Crystal, Symmetry, measured, Functional, Remark, Result
Ga4NAs2Bi, I-42m, -, DFT (PBEsol), -, elastic stiffness coefficient c33 106.8 GPa; elastic stiffness coefficient c44 58.51 GPa; Poisson's ratio from the Hill-averaged bulk and shear moduli 0.266; polycrystalline longitudinal sound velocity 4.506 km/s; transverse acoustic velocity vT in polycrystalline form 2.543 km/s; Debye temperature from elastic constants 306.4 K
LaLu2In3, "P4/mmm, tetragonal", -, DFT (r2SCAN), -, elastic stiffness coefficient c33 84.71 GPa; elastic stiffness coefficient c44 48.94 GPa; Poisson's ratio from the Hill-averaged bulk and shear moduli 0.305
CoPt, "P4/nmm, tetragonal", "CoPt (CuAuI type, P4/mmm): ordered moment = 1.6 μB (for Co, atomically ordered)", DFT (r2SCAN), -, elastic stiffness coefficient c33 203.8 GPa; elastic stiffness coefficient c44 119.6 GPa; max. atomic spin moment ms 2.091 Bohr magnetons
PdO2, "P-3m1, trigonal", -, rVV10, doubtful: it relaxed to a cell whose proportions differ from the given one's by over 8%, elastic stiffness coefficient c33 54.16 GPa; elastic stiffness coefficient c44 20.10 GPa; Poisson's ratio from the Hill-averaged bulk and shear moduli 0.251
InCu2Sn4, "R-3m, rhombohedral", -, DFT (PBEsol), -, elastic stiffness coefficient c33 77.98 GPa; elastic stiffness coefficient c44 25.27 GPa; Poisson's ratio from the Hill-averaged bulk and shear moduli 0.364; polycrystalline longitudinal sound velocity 3.485 km/s; transverse acoustic velocity vT in polycrystalline form 1.610 km/s; Debye temperature from elastic constants 191.3 K
ordered Cd0.5Zn1.5SnO4, "R-3m, rhombohedral", -, DFT (PBEsol), -, elastic stiffness coefficient c33 240.2 GPa; elastic stiffness coefficient c44 38.63 GPa; Poisson's ratio from the Hill-averaged bulk and shear moduli 0.375; polycrystalline longitudinal sound velocity 5.719 km/s; transverse acoustic velocity vT in polycrystalline form 2.554 km/s; Debye temperature from elastic constants 373.9 K
RbZn4P2As, "P4/mmm, tetragonal", -, DFT (PBEsol), -, elastic stiffness coefficient c33 56.00 GPa; elastic stiffness coefficient c44 14.95 GPa; Poisson's ratio from the Hill-averaged bulk and shear moduli 0.266; polycrystalline longitudinal sound velocity 3.795 km/s; transverse acoustic velocity vT in polycrystalline form 2.143 km/s; Debye temperature from elastic constants 258.4 K
Sr4AsBiO, "I4mm, tetragonal", -, DFT (PBEsol), -, elastic stiffness coefficient c33 73.39 GPa; elastic stiffness coefficient c44 25.21 GPa; Poisson's ratio from the Hill-averaged bulk and shear moduli 0.230; polycrystalline longitudinal sound velocity 3.898 km/s; transverse acoustic velocity vT in polycrystalline form 2.310 km/s; Debye temperature from elastic constants 247.8 K
InLa2Zn3Al4, "P-4m2, tetragonal", -, hybrid DFT (HSE06), -, elastic stiffness coefficient c33 130.0 GPa; elastic stiffness coefficient c44 63.59 GPa; Poisson's ratio from the Hill-averaged bulk and shear moduli 0.201; polycrystalline longitudinal sound velocity 5.106 km/s; transverse acoustic velocity vT in polycrystalline form 3.122 km/s; Debye temperature from elastic constants 372.3 K
Sc2Te, I4/mmm, -, hybrid DFT (HSE06), -, elastic stiffness coefficient c33 136.1 GPa; elastic stiffness coefficient c44 38.23 GPa; Poisson's ratio from the Hill-averaged bulk and shear moduli 0.299; polycrystalline longitudinal sound velocity 4.825 km/s; transverse acoustic velocity vT in polycrystalline form 2.582 km/s; Debye temperature from elastic constants 304.2 K
CdAs2O6, "P-31m, trigonal", -, DFT (PBEsol), -, elastic stiffness coefficient c33 163.7 GPa; elastic stiffness coefficient c44 40.17 GPa; Poisson's ratio from the Hill-averaged bulk and shear moduli 0.309; polycrystalline longitudinal sound velocity 6.208 km/s; transverse acoustic velocity vT in polycrystalline form 3.264 km/s; Debye temperature from elastic constants 484.4 K
Ti2ZrN3, "I4/mmm, tetragonal", -, DFT (PBEsol), -, elastic stiffness coefficient c33 567.2 GPa; elastic stiffness coefficient c44 143.1 GPa; Poisson's ratio from the Hill-averaged bulk and shear moduli 0.237; polycrystalline longitudinal sound velocity 9.095 km/s; transverse acoustic velocity vT in polycrystalline form 5.339 km/s; Debye temperature from elastic constants 810.3 K
Zr2Ru, "P-3m1, trigonal", -, DFT (PBEsol), -, elastic stiffness coefficient c33 196.0 GPa; elastic stiffness coefficient c44 54.03 GPa; Poisson's ratio from the Hill-averaged bulk and shear moduli 0.397; polycrystalline longitudinal sound velocity 4.781 km/s; transverse acoustic velocity vT in polycrystalline form 1.973 km/s; Debye temperature from elastic constants 252.7 K
Na3WO3F3, "R3, rhombohedral", -, DFT (PBEsol), -, elastic stiffness coefficient c33 66.63 GPa; elastic stiffness coefficient c44 25.78 GPa; Poisson's ratio from the Hill-averaged bulk and shear moduli 0.274; polycrystalline longitudinal sound velocity 4.257 km/s; transverse acoustic velocity vT in polycrystalline form 2.376 km/s; Debye temperature from elastic constants 331.9 K
Zr3Ti3CuSe2, "P-62m, hexagonal", -, DFT (PBEsol), -, elastic stiffness coefficient c33 213.1 GPa; elastic stiffness coefficient c44 89.59 GPa; Poisson's ratio from the Hill-averaged bulk and shear moduli 0.273; polycrystalline longitudinal sound velocity 5.918 km/s; transverse acoustic velocity vT in polycrystalline form 3.308 km/s; Debye temperature from elastic constants 426.3 K
La4Hg3Ga, "R-3m, rhombohedral", -, DFT (PBEsol), -, elastic stiffness coefficient c33 94.53 GPa; elastic stiffness coefficient c44 12.88 GPa; Poisson's ratio from the Hill-averaged bulk and shear moduli 0.371; polycrystalline longitudinal sound velocity 2.929 km/s; transverse acoustic velocity vT in polycrystalline form 1.325 km/s; Debye temperature from elastic constants 147.1 K
ordered YNiGe0.5Si0.5, "P-6m2, hexagonal", -, DFT (LDA), -, elastic stiffness coefficient c33 96.08 GPa; elastic stiffness coefficient c44 67.36 GPa; Poisson's ratio from the Hill-averaged bulk and shear moduli 0.327; polycrystalline longitudinal sound velocity 5.125 km/s; transverse acoustic velocity vT in polycrystalline form 2.599 km/s; Debye temperature from elastic constants 338.1 K
Pb3SnSTe3, "R3m, rhombohedral", -, DFT (PBEsol), -, elastic stiffness coefficient c33 68.85 GPa; elastic stiffness coefficient c44 47.41 GPa; Poisson's ratio from the Hill-averaged bulk and shear moduli 0.252; polycrystalline longitudinal sound velocity 3.338 km/s; transverse acoustic velocity vT in polycrystalline form 1.921 km/s; Debye temperature from elastic constants 202.8 K
LaSc2InN, "P4/mmm, tetragonal", -, DFT (PBEsol), -, elastic stiffness coefficient c33 200.2 GPa; elastic stiffness coefficient c44 44.49 GPa; Drude plasma energy ħω_p averaged over directions 2.861 eV; ab-plane unscreened plasma frequency 2.810 eV; intraband plasma frequency ωp (E ∥ c) 2.960 eV; orientationally averaged ρλ figure of merit 21.12 10⁻¹⁶ Ω m²
SrIr2In2, "I4/mmm, tetragonal", -, DFT (PBEsol), -, elastic stiffness coefficient c33 176.4 GPa; elastic stiffness coefficient c44 33.81 GPa; Drude plasma energy ħω_p averaged over directions 4.323 eV; ab-plane unscreened plasma frequency 4.046 eV; intraband plasma frequency ωp (E ∥ c) 4.828 eV; orientationally averaged ρλ figure of merit 17.04 10⁻¹⁶ Ω m²
hexagonal MoP, -, "Debye temperature = 573 K (hexagonal WC-type, single crystal, calorimetric, specific heat)", DFT (PBEsol), -, elastic stiffness coefficient c33 517.2 GPa; elastic stiffness coefficient c44 183.4 GPa; Poisson's ratio from the Hill-averaged bulk and shear moduli 0.247; polycrystalline longitudinal sound velocity 7.608 km/s; transverse acoustic velocity vT in polycrystalline form 4.411 km/s; Debye temperature from elastic constants 602.5 K
YSc2S3, "P-3m1, trigonal", -, DFT (r2SCAN), -, elastic stiffness coefficient c33 148.8 GPa; elastic stiffness coefficient c44 84.42 GPa; Poisson's ratio from the Hill-averaged bulk and shear moduli 0.271; polycrystalline longitudinal sound velocity 6.628 km/s; transverse acoustic velocity vT in polycrystalline form 3.716 km/s; Debye temperature from elastic constants 463.0 K
Nb4Ru2Mo3, "P-3m1, trigonal", -, DFT (PBEsol), -, elastic stiffness coefficient c33 368.3 GPa; elastic stiffness coefficient c44 113.6 GPa; Poisson's ratio from the Hill-averaged bulk and shear moduli 0.319; polycrystalline longitudinal sound velocity 6.198 km/s; transverse acoustic velocity vT in polycrystalline form 3.197 km/s; Debye temperature from elastic constants 424.6 K
Ta2Ti3Ir, "R-3m, rhombohedral", -, DFT (PBEsol), -, elastic stiffness coefficient c33 330.9 GPa; elastic stiffness coefficient c44 94.61 GPa; Poisson's ratio from the Hill-averaged bulk and shear moduli 0.315; polycrystalline longitudinal sound velocity 5.026 km/s; transverse acoustic velocity vT in polycrystalline form 2.612 km/s; Debye temperature from elastic constants 343.7 K
LaPdSi, "I4_1md, tetragonal", -, DFT (PBEsol), -, elastic stiffness coefficient c33 167.3 GPa; elastic stiffness coefficient c44 27.63 GPa; Poisson's ratio from the Hill-averaged bulk and shear moduli 0.359; polycrystalline longitudinal sound velocity 4.573 km/s; transverse acoustic velocity vT in polycrystalline form 2.145 km/s; Debye temperature from elastic constants 257.8 K
ZrSn2S3Se3, "P3m1, trigonal", -, rVV10, -, elastic stiffness coefficient c33 36.58 GPa; elastic stiffness coefficient c44 10.27 GPa; Poisson's ratio from the Hill-averaged bulk and shear moduli 0.262
Ta2NbWC2, "P3m1, trigonal", -, DFT (PBEsol), -, elastic stiffness coefficient c33 509.6 GPa; elastic stiffness coefficient c44 131.8 GPa; Drude plasma energy ħω_p averaged over directions 4.612 eV; ab-plane unscreened plasma frequency 4.484 eV; intraband plasma frequency ωp (E ∥ c) 4.858 eV; orientationally averaged ρλ figure of merit 13.94 10⁻¹⁶ Ω m²
NbPdSi, "P-62m, hexagonal", -, DFT (PBEsol), -, elastic stiffness coefficient c33 293.9 GPa; elastic stiffness coefficient c44 130.1 GPa; Poisson's ratio from the Hill-averaged bulk and shear moduli 0.289; polycrystalline longitudinal sound velocity 6.438 km/s; transverse acoustic velocity vT in polycrystalline form 3.509 km/s; Debye temperature from elastic constants 473.9 K
CaIr2SiGe, "I4mm, tetragonal", -, hybrid DFT (HSE06), -, elastic stiffness coefficient c33 212.6 GPa; elastic stiffness coefficient c44 79.54 GPa; Poisson's ratio from the Hill-averaged bulk and shear moduli 0.233; polycrystalline longitudinal sound velocity 5.115 km/s; transverse acoustic velocity vT in polycrystalline form 3.019 km/s; Debye temperature from elastic constants 385.9 K
Hf2Ti2Ru, "R-3m, rhombohedral", -, DFT (PBEsol), -, elastic stiffness coefficient c33 254.2 GPa; elastic stiffness coefficient c44 75.09 GPa; Poisson's ratio from the Hill-averaged bulk and shear moduli 0.279; polycrystalline longitudinal sound velocity 4.809 km/s; transverse acoustic velocity vT in polycrystalline form 2.661 km/s; Debye temperature from elastic constants 339.9 K
Zr2SSeTe2, P3m1, -, r2SCAN+rVV10, -, elastic stiffness coefficient c33 33.70 GPa; elastic stiffness coefficient c44 10.73 GPa; Poisson's ratio from the Hill-averaged bulk and shear moduli 0.228
ScZrN, P-6m2, -, HSEsol, -, elastic stiffness coefficient c33 247.1 GPa; elastic stiffness coefficient c44 41.94 GPa; Poisson's ratio from the Hill-averaged bulk and shear moduli 0.259; polycrystalline longitudinal sound velocity 6.658 km/s; transverse acoustic velocity vT in polycrystalline form 3.799 km/s; Debye temperature from elastic constants 504.6 K